Computed values

Formula  Space group  System  Theory  Remark  Theoretical energy band gap [eV]  measured
C6H12Cl2HgN4Se3  P-1  -  BEEF-vdW  -  2.1  -
tetragonal IrPtNi₂Al₄  I4mm  uniaxial strain ε = -1.5% along [110]  HSE06  -  0.0  -
2H beta-GaSe  -  uniaxial strain ε = +0.5% along [0001]  r²SCAN+D3(BJ)  -  1.5  unstrained GaSe (P63/mmc): band gap 2.0 eV
tetragonal ordered CdS₀.₂₅Se₀.₅Te₀.₂₅  P-4m2  uniaxial strain ε = -0.5% along [001]  HSE06  -  1.4  -
rhombohedral Ba₂LaSbO₆  R-3  -  LDA  -  4.0  -
IrCoAl2  P4/mmm  +1% biaxial strain in the (001) plane  WC  -  0.0  -
orthorhombic MoS₃  Pnma  -  HSE06  -  1.4  -
monoclinic Na₆CrFeSi₂C₂O₁₄  Pm  -  MN12-SX  not the ground state  4.2  -
gray antimony (Sb)  -  -  MN12-SX  -  0.0  Sb (amorphous): band gap 0.1 eV
orthorhombic Ti₃Ga₅  Pmmm  -  HSE06  -  0.0  -
orthorhombic CuBiO₂  Pma2  under an applied pressure of 5 GPa  r²SCAN+D3(BJ)  doubtful: so small a gap may close between the k-points  0.1  -
orthorhombic Sc₅Ir₆Al  Immm  -  N12  -  0.0  -